First-principles data

Task: estimate the PBEsol result for Ti2ZrTaW4Si4 [Amm2] (fixed Hf2ZrTaW4Si4 cell).
Answer: calculated E_gap 0.00 eV

Q: What does rSCAN give for RbLiGeF6 [P312]?
A: The calculated E_gap is 7.15 eV.

Task: estimate the HSE06 result for Sr4CuAuAs2 [P4/mmm] (P4/mmm configuration, 100% heteroatomic pairs).
Answer: calculated E_gap 0.47 eV

Q: What does r2SCAN give for Ti3IrPd2Ge2Si [Amm2]?
A: The calculated E_gap is 0.00 eV.

Task: estimate the HSE06 result for In4Ga2AlAs7 [C2] (+1.6% biaxial strain in the (001) plane, other dimensions held).
Answer: calculated E_gap 0.66 eV

Task: estimate the GLLB-SC result for In2Ga3P4As [Cm] (P = 4 GPa).
Answer: calculated E_gap 1.95 eV

Q: What does GW (G0W0@PBE) give for silicon [C2/m]?
A: The calculated E_gap is 0.75 eV.
As measured, Si (diamond cubic, Fd-3m) has a band gap of 1.1 eV.

Q: What does HSE06 give for Co3Ni3Ge2Si2 [Cm]?
A: The calculated E_gap is 0.00 eV.